Computed values

According to SevenNet-l3i5 (machine-learned potential), PtPdSi (platinum palladium silicide) [P-62m] (-1% equibiaxial strain in (0001)) (remark: without LO-TO splitting) has a highest-frequency Γ mode without LO–TO splitting of 363 cm⁻¹.
Experimentally, NiSi (Pnma) has a highest zone-centre phonon of 398 cm⁻¹ (film, Raman scattering at room temperature). At the DFT-PBE level, B20 nickel monosilicide (remark: without LO-TO splitting) shows a highest-frequency Γ mode without LO–TO splitting of 367 cm⁻¹.